DFT results

| Crystal | Space group | Case | Functional | Remark | Result | experiment |
|---|---|---|---|---|---|---|
| manganese ditelluride | #164 | two-dimensional crystal, 3-layer slab | r2SCAN+rVV10 | - | electronic density of states near the Fermi level (within about 0.2 eV) 0.355 states/eV per atom; spin polarisation in the vicinity of the Fermi level 64.90 %; maximum local spin moment 3.773 Bohr magnetons; element-resolved orbital moment for the most magnetic element 0.060 Bohr magnetons | - |
| Ag4Cu | - | (001) film, about 11 Å thick ({103} on the underlying tetragonal axes), with Zn for the outermost Ag | HISS | - | electronic density of states near the Fermi level (within about 0.2 eV) 0.188 states/eV per atom | - |
| Ba-Pt-Al compound BaPtAl₂ | #160 | (112̄0) face, 4.4-Å-thick slab | rMS-RPBEl | - | electronic density of states near the Fermi level (within about 0.2 eV) 0.809 states/eV per atom | - |
| indium gallium arsenide (InGaAs₂) | #38 | (1 1 0) face, 8.7-Å-thick slab | DFT (PBEsol) | - | electronic density of states near the Fermi level (within about 0.2 eV) 0.293 states/eV per atom | - |
| TiMoAl2 | Imm2 | (010) surface, 12.6 Å film | hybrid DFT (HSE06) | - | electronic density of states near the Fermi level (within about 0.2 eV) 0.487 states/eV per atom | - |
| Y-Pt-Ni compound Y₃Pt₂Ni | #11 | (0 1 0) face, 8.7-Å-thick slab | HISS | - | electronic density of states near the Fermi level (within about 0.2 eV) 0.475 states/eV per atom | - |
| (1 0 0) scandium nickel borocarbide surface | #139 | 10.0-Å-thick slab | DFT (r2SCAN) | - | electronic density of states near the Fermi level (within about 0.2 eV) 0.475 states/eV per atom | - |
| Ag-Cu-Sn compound AgCuSn | #216 | (1 1 0) face, 6.4-Å-thick slab | DFT (PBEsol) | doubtful | electronic density of states near the Fermi level (within about 0.2 eV) 0.407 states/eV per atom | - |
| silver copper indium sulfide (Ag₂CuInS₄) | #82 | (1 0 0) face, 14.0-Å-thick slab | DFT (PBEsol) | - | electronic density of states near the Fermi level (within about 0.2 eV) 0.496 states/eV per atom | - |
| Au-Cu compound Au₅Cu₄ | #139 | (0 0 1) face, 7.3-Å-thick slab | DFT (r2SCAN) | doubtful | electronic density of states near the Fermi level (within about 0.2 eV) 0.248 states/eV per atom | - |
| Sc-Fe compound Sc₅Fe | #12 | (1 0 0) face, 5.1-Å-thick slab | DFT (PBEsol) | - | electronic density of states near the Fermi level (within about 0.2 eV) 1.568 states/eV per atom | - |
| Pt7Ag4 | C2/m | (001) surface, 6.7 Å film | DFT (r2SCAN) | - | electronic density of states near the Fermi level (within about 0.2 eV) 0.987 states/eV per atom | - |
| Hf-Ni-Zn-In compound Hf₂Ni₄ZnIn | - | thin (101̄0)-oriented layer, film thickness ~7 Å | TM | - | electronic density of states near the Fermi level (within about 0.2 eV) 0.582 states/eV per atom | - |
| CoPt2 | I4/mmm | (100) surface, 6.7 Å film | r2SCAN+rVV10 | - | electronic density of states near the Fermi level (within about 0.2 eV) 0.707 states/eV per atom; spin polarisation in the vicinity of the Fermi level -39.01 %; maximum local spin moment 2.313 Bohr magnetons | - |
| Y-Cu-Ga compound Y₅CuGa₄ | #123 | (1 1 0) face, 4.9-Å-thick slab | HISS | - | electronic density of states near the Fermi level (within about 0.2 eV) 0.638 states/eV per atom | - |
| Y2Sc2CSb2 | I4/mmm | (100) surface, 4.4 Å film | DFT (r2SCAN) | - | electronic density of states near the Fermi level (within about 0.2 eV) 1.147 states/eV per atom | - |
| Sc-Ag-Ga compound Sc₂AgGa₂ | #12 | (0 1 0) face, 6.3-Å-thick slab | DFT (PBEsol) | - | electronic density of states near the Fermi level (within about 0.2 eV) 1.019 states/eV per atom | - |
| ScNiC2 | P4/nmm | (100) surface, 5.0 Å film | r2SCAN+rVV10 | - | electronic density of states near the Fermi level (within about 0.2 eV) 0.468 states/eV per atom | - |
| Mg-Nb-Ir compound MgNb₂Ir₂ | #127 | - | DFT (PBEsol) | - | electronic density of states near the Fermi level (within about 0.2 eV) 0.657 states/eV per atom | - |
| Ir-Rh-Ni-Al compound IrRh₂Ni₂Al₅ | #160 | (112̄0) face, 4.2-Å-thick slab | HSE12s | - | electronic density of states near the Fermi level (within about 0.2 eV) 0.388 states/eV per atom | - |
| cobalt molybdenum phosphide (CoMoP₂) | #194 | - | N12 | doubtful | electronic density of states near the Fermi level (within about 0.2 eV) 0.481 states/eV per atom | - |
| β-FeB | Pnma | - | DFT (r2SCAN) | - | electronic density of states near the Fermi level (within about 0.2 eV) 0.592 states/eV per atom; spin polarisation in the vicinity of the Fermi level -35.96 %; maximum local spin moment 1.959 Bohr magnetons | ordered moment 1.1 μB (for Fe, 4 K, magnetisation) |
| TiNb2Ru3 | P4/mmm | (110) surface, 6.4 Å film | DFT (PBEsol) | - | electronic density of states near the Fermi level (within about 0.2 eV) 0.911 states/eV per atom | - |
| AlB2-type BaGa2 | P6/mmm | (11-20) surface, 13.1 Å film | DFT (r2SCAN) | - | electronic density of states near the Fermi level (within about 0.2 eV) 0.759 states/eV per atom | - |
| Hf₃ZrS₄Te₄ | #6 | two-dimensional crystal, 2-layer slab | mBEEF | - | electronic density of states near the Fermi level (within about 0.2 eV) 0.105 states/eV per atom | - |
| CaPtAl2 | - | (11-20) film, about 9 Å thick (on the ordered crystal's own axes), with In for the outermost Al | DFT (r2SCAN) | - | electronic density of states near the Fermi level (within about 0.2 eV) 0.486 states/eV per atom | - |
| NbWMo4 | Cmm2 | (100) surface, 9.5 Å film | r2SCAN+SOC | - | electronic density of states near the Fermi level (within about 0.2 eV) 0.789 states/eV per atom | - |
| (1 1 0) Zr₆C₃O₂ surface | #12 | 9.4-Å-thick slab | hybrid DFT (HSE06) | - | electronic density of states near the Fermi level (within about 0.2 eV) 0.336 states/eV per atom | - |
| (0 1 0) GaAlAsSb surface | #8 | 8.0-Å-thick slab | HSE03 | - | electronic density of states near the Fermi level (within about 0.2 eV) 0.430 states/eV per atom | - |
| ytterbium palladium silicide (YbPd₂Si) | - | thin (010)-oriented layer, ~10 Å thick, outermost Pd replaced by Ag | DFT (PBEsol) | doubtful: the average over energy may be far from the value at the Fermi level itself, and can even change the other way | electronic density of states near the Fermi level (within about 0.2 eV) 3.245 states/eV per atom | - |
| Ta-Au-Ag compound TaAuAg | #129 | - | hybrid DFT (HSE06) | - | electronic density of states near the Fermi level (within about 0.2 eV) 0.319 states/eV per atom | - |
| nickel gold antimonide (Ni₃AuSb₈) | #148 | (0001) face, 7.3-Å-thick slab | DFT (r2SCAN) | - | electronic density of states near the Fermi level (within about 0.2 eV) 0.773 states/eV per atom | - |